We ran PBEsol on Ba₂CuAg₃O₄ (space group #12) and found that its formation energy from the elements is -1.21 eV atom⁻¹.
When neutral interstitial Ag in SrAg₇Zn₅ (space group #5) (26 atoms per supercell, pure elements as reference) is calculated with PBEsol (remark: doubtful: the cell, or its vacuum, may be too small for this result), the E_f is 1.74 eV.
When Al incorporated on the Ge sublattice (site 3 of 3) in SnGe₅Te₆ (space group #6) (1 of 10 replaced) is calculated with r2SCAN, the a-axis lattice constant is 4.437 angstrom, the unit-cell parameter b is 12.66 angstrom, the c lattice constant is 6.168 angstrom, the ⟨d_NN⟩ (dopant site, 6-fold coordination) is 2.984 angstrom and the relative variation of the volume per atom is -1.110 %.
We ran mBEEF on NbRhNi(010) surface (space group #38) (thickness t = 7.2 Å) (remark: doubtful: it includes the strain energy of another functional's geometry) and found that its E_surf is 2.50 J m⁻².
We ran BEEF-vdW on In incorporated on the vanadium sublattice in α-TeVO₄ (1 of 8 replaced) and found that its net μ_spin per cell is 6.002 μB and its maximum local spin moment is 0.994 μB.
We ran r2SCAN+D3(BJ) on Zr2N2AtI (space group C2/c) and found that its formation energy from the elements is -1.75 eV atom⁻¹.
When Sc₈Ag₄LiMg₂Cu (space group #44) is calculated with SOGGA11 (remark: doubtful: it includes the strain energy of another functional's geometry), the formation energy from the elements is -0.17 eV atom⁻¹.
We ran r2SCAN+SOC on Pd₈Zn₂As (space group #71) and found that its average DOS within approximately ±0.4 eV of the Fermi level is 0.414 states/eV per atom.
We ran PBEsol on IrCoGe₂(110) surface (space group #123) (thickness t = 6.2 Å) and found that its magnetic moment is 0.14 μB/atom.
When a (010) slab of K₂NaGaAs₂ (~7 Å thick, outermost K replaced by Cs) is calculated with PBEsol, the average nearest-neighbor distance is 2.903 angstrom, the vertical height h between the lowest and highest atoms is 5.676 angstrom and the nearest-neighbour distance from a substitution site to the rest of the slab is 3.429 angstrom.
We ran PBEsol on Li incorporated on the Ga sublattice in Fe₄GaAl₅ (space group #123) (1 of 4 replaced) and found that its average DOS within approximately ±0.4 eV of the Fermi level is 0.898 states/eV per atom, its spin polarization near the Fermi level is -35.68 % and its maximum local spin moment is 0.872 μB.
When SrMg₂As₂(11-20) surface (space group #164) (thickness t = 4.4 Å) is calculated with r2SCAN, the electron affinity (EA) is 2.65 eV.
When NaBa3Ta2O9 (space group P-3m1) is calculated with optB86b-vdW, the average DOS within approximately ±0.4 eV of the Fermi level is 0.664 states/eV per atom.
When Pd₄AgSn(100) surface (space group #12) (thickness t = 8.4 Å) is calculated with r2SCAN+D3(BJ), the average DOS within approximately ±0.2 eV of the Fermi level is 0.418 states/eV per atom.
We ran PBEsol on the (100) surface of Co2Pt2Ni7 (space group C2/m) (11.4 Å film) and found that its calculated E_g is 0.00 eV.
We ran HSE06 on BaCaZnN2 (space group I4mm) and found that its m_e* is 0.35 m₀.
We ran r2SCAN on C incorporated on the N sublattice (next to 2 In, 2 Sc and 2 Y) in Y₂Sc₃In₃N₈ (space group #115) (1 of 16 replaced) and found that its a-axis lattice constant is 4.698 angstrom, its c lattice constant is 9.292 angstrom, its ⟨d_NN⟩ (dopant site, 6-fold coordination) is 2.345 angstrom and its relative variation of the volume per atom is 0.688 %.
We ran LDA on a neutral Ni vacancy defect (site 1 of 2) in Ni₂CuAl₃ (space group #11) (24 atoms per supercell, pure elements as reference) (remark: doubtful: it includes the strain energy of another functional's geometry) and found that its E_f is 1.43 eV.
We ran r2SCAN+D3(BJ)-ATM on Si incorporated on the Al sublattice (site 2 of 4) in InAl₄PAs₄ (space group #44) (1 of 20 replaced) (remark: doubtful) and found that its substitutional energy is 2.04 eV.
We ran HISS on Mg incorporated on the Ru sublattice in RuAl₂ (space group #139) (1 of 9 replaced) and found that its calculated widest gap in the density of states around E_F is 0.751 eV and its calculated energy gap between occupied and unoccupied states is 0.751 eV. Measurements on undoped RuAl2 (Fddd) find a band gap of 0.3 eV (polycrystal, 95% dense, Arrhenius fit of resistivity above 500 K).
We ran r2SCAN on a neutral As-on-In antisite in InGaAl4As6 (space group P3m1) (48-atom cell) and found that its average nearest-neighbor outward relaxation at the defect site is 0.019 angstrom and its maximum host-atom displacement is 0.111 angstrom.
We ran SevenNet-l3i5 (machine-learned potential) on Ti₃Ir₂Pt (space group #123) and found that its elastic tensor component C44 is 78.14 GPa, its ν_H is 0.381, its isotropic aggregate V_P is 4.774 km/s, its transverse elastic wave velocity in the polycrystal is 2.096 km/s and its elastic Debye temperature θ_D is 283.2 K.
We ran PBEsol on double perovskite La₂ZnTiO₆(010) surface (thickness t = 11.2 Å) and found that its E_surf is 1.05 J m⁻².
When YNpSb₂ (space group #123) is calculated with WC, the magnetic moment is 0.98 μB/atom.
When the (110) surface of Pb2SeTe (space group P2/m) (7.7 Å film) is calculated with r2SCAN, the electron affinity (EA) is 3.99 eV.
When Mg₁₄MnBi (space group #187) is calculated with GAM, the average DOS within approximately ±0.4 eV of the Fermi level is 0.485 states/eV per atom, the spin polarization near the Fermi level is -13.33 % and the maximum local spin moment is 4.151 μB.
We ran SevenNet-0 (machine-learned potential) on a neutral B interstitial in La2Zn4Ga3Sn (space group P-4m2) (30-atom cell, from the pure elements) and found that its E_f is 1.90 eV.
We ran r2SCAN on LaCr₂P₂ (space group #139) (remark: doubtful) and found that its elastic tensor component C44 is 57.44 GPa, its ν_H is 0.249, its isotropic aggregate V_P is 5.361 km/s, its transverse elastic wave velocity in the polycrystal is 3.098 km/s and its elastic Debye temperature θ_D is 392.4 K.
We ran PET-OMat-S (machine-learned potential) on PdAuNiSn2 (space group P3m1) and found that its atomic volume is 18.9 A^3/atom.
When Ti₃Pt₅ (space group #123) is calculated with optPBE-vdW (remark: doubtful: it includes the strain energy of another functional's geometry), the formation energy from the elements is -0.91 eV atom⁻¹.
When a neutral Al vacancy defect in TaPtAl (space group #216) (cell size N_atoms = 24) is calculated with r2SCAN, the average nearest-neighbor outward relaxation at the defect site is 0.034 angstrom and the maximum host-atom displacement is 0.034 angstrom.
When neutral antisite I on the Cu sublattice in a sheet of CuI (cell size N_atoms = 36) is calculated with HSE06 (remark: doubtful: a label or description may not fit the structure that was computed), the calculated widest gap in the density of states around E_F is 2.035 eV, the net μ_spin per cell is 2 μB and the maximum local spin moment is 0.588 μB.